compound  space group  theory  E_form [eV per atom]  expt.
magnesium gallium aluminum oxide (Mg2GaAlO5)  Ima2  DFT (r2SCAN)  -2.73  -
beryllium chloride  P213  PBE0  -1.45  BeCl2 (phase not stated): formation enthalpy -511.7 kJ/mol (298 K)
cadmium silicon phosphide  Pca21  HSEsol  -0.26  CdSiP2 (I-42d): formation enthalpy -108.8 kJ/mol, or -0.2819 eV/atom
orthorhombic YF3  Pnma  DFT (r2SCAN)  -4.49  formation enthalpy -1718 kJ/mol (at 298 K)